According to MACE-MPA-0 (machine-learned potential), TiFe₂Sn (#123) has a bulk modulus of 137 GPa.
At the PBEsol level, SrMn₇O₁₂ (#204) shows a formation energy of -1.89 eV/atom.
According to rVV10, C3H3N7O3 (P-1) (+1.6% biaxial strain in the (100) plane, other dimensions held) (remark: doubtful) has an electron effective mass of 8.72 m_e.
At the r²SCAN+D3(BJ) level, SnTeS4 (P-1) (+1% biaxial strain in the (100) plane, other dimensions held) shows a mean distance to the nearest neighbour of 2.532 Å, a shortest distance from Te to its first shell of neighbours of 2.484 Å and a longest distance from Te to its first shell of neighbours of 2.878 Å.
At the PBEsol level, full-Heusler MnCo₂Al shows a density of states within about 0.2 eV of the Fermi level of 0.519 states/eV per atom, a mean Fermi velocity of 1.527 10⁵ m/s, a spin polarisation near the Fermi level of 84.57 %, a largest spin moment on one atom of 2.604 μB, a magnetocrystalline anisotropy (positive for an easy axis) of 0.000 meV/atom and a magnetocrystalline anisotropy per volume (positive for an easy axis) of 0.000 MJ/m³.
At the rVV10 level, C₂₀H₈S₂ (#14) (at a pressure of 3 GPa) shows a volume of 9.3 Å³/atom. When C20H8S2 (P21/c) at ambient pressure is measured, the volume is 10.75 Å³/atom (173 K, diffraction).
According to r²SCAN, Cu₁₀Au₂In₃Bi (#47) has a density of states within about 0.4 eV of the Fermi level of 0.282 states/eV per atom.
According to PBEsol, Zr₂Fe₂RhPdAl₂ (#115) (with the lattice vectors of Ti₂Fe₂RhPdAl₂) has a mean distance to the nearest neighbour of 2.572 Å and a mean distance from the Zr site to its 8 nearest neighbours of 2.575 Å.
At the HSE06+D3 level, C₄Br₄S₃ (#2) (at a pressure of 3 GPa) shows a calculated band gap of 2.34 eV.
According to PBEsol, IrPt2Cu3 (Pmmm) (on the lattice of CoPt2Cu3) has a mean distance to the nearest neighbour of 2.503 Å and a mean distance from the Ir site to its 12 nearest neighbours of 2.673 Å.
According to r²SCAN, Tl₂TaSCl₅ (#107) has a hole mass (harmonic mean over directions) of 1.141 m_e.
According to optB88-vdW, Nb₂V₂C₃ (#12) (remark: doubtful: it includes the strain energy of another functional's geometry) has a formation energy of -0.66 eV/atom.
According to r²SCAN, Ga4AlBP4Sb2 (Cm) (on the lattice of Ga4AlBAs4Sb2) has a hole mass (harmonic mean over directions) of 0.158 m_e.
At the PET-MAD-S 1.6 (machine-learned potential) level, Ru₃Ga₂B₂ (#65) (remark: without LO-TO splitting) shows a highest zone-center phonon of 825 cm-1.
At the PBEsol+D3(BJ) level, CIN (#59) shows an electron effective mass of 1.30 m_e.
According to HSE06, Mg2SiGeP2As2 (C2) (C2 order with 50% unlike pairs) has a volume of 22.6 Å³/atom.
According to EAM (force field), CoPdPt (#44) has a lowest optical phonon at the zone centre (negative if imaginary) of 110.0 cm⁻¹.
At the r²SCAN+rVV10 level, IrCoRhAl4 (Amm2) shows a calculated band gap of 0.00 eV.
At the LDA level, CoCu2 (P-3m1) (+3% biaxial strain in the (0001) plane) shows a density of states within about 0.2 eV of the Fermi level of 0.867 states/eV per atom, a mean Fermi velocity of 3.582 10⁵ m/s, a spin polarisation near the Fermi level of -58.18 %, a largest spin moment on one atom of 1.481 μB, a magnetocrystalline anisotropy (positive for an easy axis) of 0.020 meV/atom and a magnetocrystalline anisotropy per volume (positive for an easy axis) of 0.274 MJ/m³.
According to SCAN, NbGeO₄ (#65) has a density of states within about 0.2 eV of the Fermi level of 0.233 states/eV per atom.
At the SCAN+rVV10 level, CsRbMgPb (#40) (remark: doubtful: it includes the strain energy of another functional's geometry) shows a formation energy of -0.26 eV/atom.
According to r²SCAN, NiPd₅ (#12) (with the lattice vectors of PtPd₅) has a magnetic moment of 0.48 μB/atom.
At the MVS level, Mg₂Sc₂Ti (#139) (shear strain of +0.75% between the [001] and [110] directions) shows a calculated band gap of 0.00 eV.
At the HSE06 level, Na2BePbP2 (P3m1) (-3% biaxial strain in the (0001) plane, other dimensions held) shows a calculated smallest direct gap of 0.977 eV, an energy relative to the unstrained cell of 19.15 meV/atom and a mean in-plane stress, positive in tension of -4.911 GPa.